{"compound": "rhombohedral TaBiBa₂O₆", "method": "SevenNet-l3i5 (machine-learned potential)", "remark": "doubtful: the cell is unstable against strain in DFT", "stiffness matrix element C44 [GPa]": 28.11, "Voigt-Reuss-Hill Poisson ratio ν_VRH": 0.443, "longitudinal wave velocity of the polycrystalline aggregate [km s⁻¹]": 4.320, "speed of sound (shear waves, polycrystal) [km s⁻¹]": 1.387, "elastic Debye temperature θD [K]": 185.7}
{"compound": "Pb₂TeO₅", "space_group": "C2/m", "method": "LAK", "calculated Eg (direct) [eV]": 2.277}
{"compound": "AuTi", "space_group": "Pm3̄m", "system": "keeping the TiFe lattice", "method": "PBEsol", "net magnetization [Bohr magnetons per atom]": 0.0}
{"compound": "ordered W₀.₅Mo₀.₅Te₂", "space_group": "C2/m", "method": "HSE06@PBE", "calculated Eg [eV]": 1.2}
{"compound": "rock-salt VC", "space_group": "Fm3̄m", "method": "SevenNet-l3i5 (machine-learned potential)", "bulk modulus B [GPa]": 306}
{"compound": "Ge3SiO8", "space_group": "P2/m", "system": "+1% biaxial strain in the (100) plane", "method": "PW91", "hole effective mass mh* harmonically averaged over directions [mₑ]": 1.432, "strain-induced change in total energy [meV/atom]": 2.185, "mean in-plane normal stress in the tension-positive convention [GPa]": 4.091}
{"compound": "CoMnB₈", "space_group": "P2/m", "system": "ε_biax = -1.5% in the (001) plane", "method": "SevenNet-l3i5 (machine-learned potential)", "average volume per atom [Å3/atom]": 7}
{"compound": "Au3CuIn4", "space_group": "P2/m", "method": "PET-MAD-S 1.6 (machine-learned potential)", "remark": "doubtful: it relaxed to a cell whose proportions differ from the given one's by over 8%", "G_VRH [GPa]": 19.37, "polycrystalline Young's modulus (Hill) [GPa]": 52.96, "Voigt-Reuss-Hill Poisson ratio ν_VRH": 0.367, "longitudinal wave velocity of the polycrystalline aggregate [km s⁻¹]": 2.908, "speed of sound (shear waves, polycrystal) [km s⁻¹]": 1.333, "elastic Debye temperature θD [K]": 161.6}
{"compound": "anatase-type ZrO₂", "space_group": "I4₁/amd", "method": "PBE0", "calculated Eg (direct) [eV]": 6.499, "experiment": "ZrO2 (monoclinic, P21/c): smallest direct gap 5.3 eV (electron energy loss spectroscopy)"}
{"compound": "ordered Nb₀.₅Ta₀.₅Si₂", "space_group": "F222", "method": "LDA", "average DOS within approximately ±0.2 eV of the Fermi level [states/eV per atom]": 0.313}
{"compound": "WGe₂", "space_group": "I4/mmm", "system": "keeping the WSi₂ lattice", "method": "r²SCAN", "average DOS within approximately ±0.2 eV of the Fermi level [states/eV per atom]": 0.137}
{"compound": "ordered Mg₀.₂Zn₀.₈Te", "space_group": "R3m", "method": "HSE06", "calculated Eg [eV]": 2.4}
{"compound": "CoNiCuAl", "space_group": "P4mm", "method": "LAK", "average DOS within approximately ±0.2 eV of the Fermi level [states/eV per atom]": 0.639, "spin polarization near EF [%]": -48.99, "largest local spin magnetic moment μ_spin [μ_B]": 1.961}
{"compound": "Ni3B", "space_group": "Pnma", "system": "at 6 GPa", "method": "WC", "average DOS within approximately ±0.4 eV of the Fermi level [states/eV per atom]": 0.868}
{"compound": "Zr₂PbBaO₆", "space_group": "Amm2", "system": "ε_biax = -3% in the (100) plane", "method": "PET-OMAD-S+D3(BJ) (machine-learned potential)", "average volume per atom [Å3/atom]": 14}
{"compound": "PtNbSi₂", "space_group": "P4/mmm", "method": "PET-OMat-S (machine-learned potential)", "elastic Debye temperature θD [K]": 264.0}
{"compound": "Pt6TiSi2", "space_group": "P-62m", "method": "PET-OMAD-S (machine-learned potential)", "stiffness matrix element C44 [GPa]": 93.31}
{"compound": "ordered MgS₀.₂₅Se₀.₅Te₀.₂₅", "space_group": "Amm2", "method": "HSE06@PBE", "calculated Eg [eV]": 2.6}
{"compound": "Hg₃SeTe₂", "space_group": "C222", "method": "LDA", "average volume per atom [Å3/atom]": 28}
{"compound": "Cd5ZnS5Se", "space_group": "P3m1", "method": "PET-OMAD-S (machine-learned potential)", "E_f [eV per atom]": -0.6}
{"compound": "Sn₂MgTeO₆", "space_group": "Fm3̄m", "method": "TPSS", "hole effective mass mh* harmonically averaged over directions [mₑ]": 0.544}
{"compound": "GaInNSb", "space_group": "Pmm2", "method": "PBE", "bulk modulus B [GPa]": 63}
{"compound": "Zn₂SbI", "space_group": "P6̄m2", "method": "revPBE", "average volume per atom [Å3/atom]": 27}
{"compound": "BiScO₂Te", "space_group": "I4mm", "method": "MACE-MPA-0 (machine-learned potential)", "lowest ω_opt(Γ) (< 0 if imaginary) [cm-1]": 48.90}
{"compound": "ordered Sn₀.₅Ge₀.₅Bi₂Te₄", "system": "ultrathin sheet, +2.4% equibiaxial in-plane strain", "method": "HSE06@PBE", "calculated Eg [eV]": 0.9}
{"compound": "Ru₄Ge₃C", "space_group": "R3", "method": "r²SCAN", "remark": "doubtful: the gap is so narrow that the bands may be crossed or inverted", "calculated Eg (direct) [eV]": 0.172}
{"compound": "GaCr₃O", "space_group": "Pm3̄m", "system": "at 5 GPa", "method": "SevenNet-l3i5 (machine-learned potential)", "remark": "without LO-TO splitting", "maximum zone-center phonon frequency (no LO-TO splitting) [cm-1]": 523}
{"compound": "GeSi2O6", "space_group": "C222", "system": "+3.6% biaxial strain in the (100) plane", "method": "r²SCAN", "cell length a [Å]": 4.939, "cell parameter along the b axis [Å]": 9.340, "cell length c [Å]": 5.853, "density [g/cm3]": 2.765, "avg. NN distance rNN [Å]": 1.634, "min. O–1NN distance [Å]": 1.613}
{"compound": "ordered Mg₀.₄Zn₀.₆O", "space_group": "Imm2", "system": "ε_biax = -3% in the (010) plane", "method": "PBEsol", "hole effective mass mh* harmonically averaged over directions [mₑ]": 1.280, "strain-induced change in total energy [meV/atom]": 14.57, "mean in-plane normal stress in the tension-positive convention [GPa]": -6.222}
{"compound": "IrMgSr₂O₆", "space_group": "Fm3̄m", "system": "ε_biax = +2% in the (111) plane", "method": "PET-OMat-S (machine-learned potential)", "average volume per atom [Å3/atom]": 13}
{"compound": "Pb2CaI6", "space_group": "P3m1", "system": "+0.75% biaxial strain in the (0001) plane", "method": "HSE06@PBE", "calculated Eg [eV]": 3.0}
{"compound": "CdHgZn2S4", "space_group": "P3m1", "system": "+2% biaxial strain in the (0001) plane", "method": "r²SCAN", "calculated Eg (direct) [eV]": 1.145}